Crystal	Space group	System	lab value	Theory	Result
Co1 La2 Sn1	R3m	(11-20)-plane biaxial strain: -0.8%	-	PBEsol+DMFT	largest local d moment surviving at long times in the paramagnet 0.290 μB; maximum equal-time d-shell moment 1.515 μB; ratio of the quasiparticle effective mass to the band mass 1.225
Cu1 In1 Ti1	P6<sub>3</sub>mc	at the lattice parameters of HfCuIn	-	r2SCAN meta-GGA	average DOS within approximately ±0.2 eV of the Fermi level 0.394 states/eV per atom
Ca1 Mg3 Se4	Pm-3m	-	-	r2SCAN meta-GGA	mean κ<sub>lat</sub> (T = 300 K) 4.801 W/(m·K); average lattice thermal conductivity of the isotopically pure crystal at 300 K 4.890 W/(m·K)
SrO2	C2/c	-	-	AFQMC	energy of cohesion 4.494 eV per atom
TeO2	C2/c	-	TeO2 (alpha-TeO2 (paratellurite), P41212): smallest direct gap = 3.79 eV (powder, diffuse reflectance spectroscopy)	HSEsol	calculated smallest direct gap 4.340 eV
Si5 Sn1	P3m1	-	-	PET-MAD-S 1.6 (machine-learned potential)	mean atomic volume 22.4 Å^3/atom
Ba3 Lu2 S6	I4/mmm	-	-	r2SCAN meta-GGA	mean atomic volume 29.4 Å^3/atom
Cd2La2Sb2N	I4/mmm	-	-	HSE06 hybrid DFT	B<sub>0</sub> 58 GPa
Cd5 Hg1 O6	C2/m	-	-	DFT (PBEsol)	lowest zone-centre optic mode frequency (negative when imaginary) 81.40 cm⁻¹
Mg2 S4 Se1 Zn3	I-4m2	-	-	DFT (PBEsol)	electron band mass 0.19 m0
Ga2 Mg1 Se3 Te1	P1	-	-	DFT (PBEsol)	mean atomic volume 26.6 Å^3/atom
As1 C2 Ge1 Zr4	P-6m2	-	-	PET-OMAD-S (machine-learned potential)	Voigt–Reuss–Hill shear modulus 86.07 GPa; Hill-averaged Young's modulus 216.3 GPa; C11 234.1 GPa; C12 92.95 GPa; C13 106.9 GPa; C33 254.3 GPa